Computed values

Q: What does r2SCAN give for Ba₃Te₂O₉ (space group No. 194)?
A: The volume is 16.3 Å³/atom.
When Ba3Te2O9 (P63/mmc) is measured, the volume is 15.19 Å³/atom (diffraction).

Q: What does r2SCAN+rVV10 give for TiTaSe₄ (space group No. 8)?
A: The volume is 22.4 Å³/atom.